Simulation summary

Formula  Symmetry  System  experiment  Functional  Remark  Result
ordered Sn0.75Si0.25Se2  Immm, no. 71  -  -  PBE  -  calculated energy gap 0.00 eV
HfSSe  P-3m1, no. 164  P-3m1-ordered, unlike-pair fraction 38%  -  PET-MAD-S 1.6+D3(BJ) (machine-learned potential)  -  volume 23.7 Å^3/atom
V2CaO6  C2/m, no. 12  -  -  HSEsol  -  calculated energy gap 4.27 eV
anti-ThCr2Si2-type BiEr2O2  -  at 4 GPa  -  rSCAN  -  spin polarization around the Fermi energy -94.76 %; largest single-site spin moment (m_max) 2.771 μB
Y2Ge2O5  P-3m1  -  -  PW91  -  calculated energy gap 0.62 eV
Zn6HfSrGe3  P-6, no. 174  (0001) plane strained biaxially by +1.6%  -  PBEsol  -  calculated energy gap 0.00 eV
NbWO4  Cmmm, no. 65  -  -  PBE  -  volume 11.6 Å^3/atom
W  Im-3m  -  shear modulus 161 GPa (polycrystal, 293 K), Young's modulus 411 GPa (fiber), C11 501 GPa (cubic, single crystal, 293 K), C12 204.4 GPa (bcc, 298 K), C44 157 GPa (bcc, single crystal), Poisson's ratio 0.28 (bcc)  SevenNet-l3i5 (machine-learned potential)  -  shear modulus (VRH average) 90.49 GPa; VRH Young's modulus 248.2 GPa; elastic stiffness coefficient c11 455.5 GPa; elastic stiffness coefficient c12 254.6 GPa; elastic stiffness coefficient c44 84.38 GPa; ν (Hill average) 0.371
AlGaInSb3  P3m1, no. 156  (0001) plane strained biaxially by -2.4%  -  PBEsol  -  strain energy 12.95 meV/atom; mean biaxial stress (tension positive) -2.729 GPa
Y3GeF5  P-62m  -  -  PET-MAD-S 1.6 (machine-learned potential)  without LO-TO splitting  highest optical phonon frequency at Γ 379 cm-1
SnTe  R-3m, no. 166  -  SnTe (Fm-3m): volume 31.45 Å³/atom (diffraction)  rev-vdW-DF2  -  volume 33.5 Å^3/atom
Al2YBN4  Pm, no. 6  -  -  PBEsol  -  calculated energy gap 1.96 eV